With r2SCAN+rVV10, we obtain for C12H22N4O2 in Fdd2 a nearest-neighbour bond length d(H–N) of 1.03 Å, a nearest-neighbour bond length d(C–H) of 1.09 Å, a nearest-neighbour bond length d(C–O) of 1.24 Å and a nearest-neighbour bond length d(C–N) of 1.31 Å.

With DFT-r2SCAN, we obtain for Sc4Ga2Al5 in P2/m a real part of the dielectric function at 633 nm of 2.7 and an Im(ε) at 633 nm of 20.

With r2SCAN+rVV10 shifted to the HSE06 gap, we obtain for C4N4S3 in Pbcn a long-wavelength limit of the optical refractive index n∞ of 2.16, an ε∞ of 4.66, a 589 nm refractive index of 2.31, a long-wavelength birefringence of 0.670, a birefringence at 589 nm of 0.793 and an Abbe coefficient of 9.1.

With r2SCAN + spin-orbit coupling, we obtain for Cs2NaSc3F12 in R-3m a spin splitting ΔEVB of 0.00 meV, a valence-band linear Rashba/Dresselhaus spin-splitting coefficient of 0.00 eV Å, an energy separation of the spin-split conduction bands of 0.00 meV and a spin-splitting parameter α of the conduction band of 0.00 eV Å.

Calculations on LaRu4B4 in P4_2/n with DFT-r2SCAN yield a stiffness matrix element C16 of 15.2 GPa.

With r2SCAN+rVV10, we obtain for Ag(BF4)2 in C2/m (remark: elastically unstable) a calculated density of 3.81 g/cm3.

With DFT-r2SCAN, we obtain for Ba3NdRu2O9 in P6_3/mmc a cell volume per atom of 15 A^3/atom. Experiment gives Ba3NdRu2O9 (P63/mmc) a volume of 14.96 Å³/atom (diffraction).

With DFT-r2SCAN, we obtain for hambergite (Be2(BO3)(OH)) a formation energy per atom of -2.5 eV per atom.

Calculations on SrMgNi8Sn4 in I422 with DFT-r2SCAN yield a reflectivity at 450 nm of 37 %, a reflectivity at 550 nm of 43 %, a reflectivity at 633 nm of 47 % and a reflectivity at 650 nm of 48 %.

With DFT-r2SCAN, we obtain for Hf2ZrIr3 in Cmmm a formation energy per atom of -0.9 eV per atom.

Calculations on ferroelectric (NH4)2SO4 with r2SCAN+rVV10 yield a hull distance of 0.0 meV atom⁻¹, a cohesion energy of 3.77 eV per atom and a calculated density of 1.83 g/cm3. Experiment gives (NH4)2SO4 (orthorhombic, Pnma) a density of 1.769 g/cm³ (323 K).

Calculations on V5Mn4Ga in P4/mmm with DFT-r2SCAN yield an EFG Vzz (Ga) of -3.57 ×10²¹ V/m², a Ga-site field-gradient asymmetry parameter of 0.00, a Ga quadrupolar coupling constant CQ (absolute value) of 14.8 MHz and a highest ν_NQR(Ga) of 7.38 MHz.

Calculations on La4Co3 in R-3m with DFT-r2SCAN yield a B0 of 44 GPa.

With DFT-r2SCAN, we obtain for Mg5Au6Ge in Cmmm a theoretical band gap including spin-orbit coupling of 0.00 eV.

Calculations on UHTeI in R3m with r2SCAN+rVV10 yield a partial DOS of U 6d states at EF per eV and U atom of 0.047, a partial DOS of U 5f states at EF per eV and U atom of 0.22, a partial DOS of H 1s states at EF per eV and H atom of 0.00, a partial DOS of Te 5s states at EF per eV and Te atom of 0.001, a partial DOS of Te 5p states at EF per eV and Te atom of 0.044 and a partial DOS of I 5p states at EF per eV and I atom of 0.001.

With r2SCAN+rVV10, we obtain for CsIn2AcBr6 in R3 a mean Bader effective charge QB of Cs of 0.85 e, a mean Bader effective charge QB of In of 0.72 e, a mean Bader effective charge QB of Ac of 2.16 e and a mean Bader effective charge QB of Br of -0.74 e.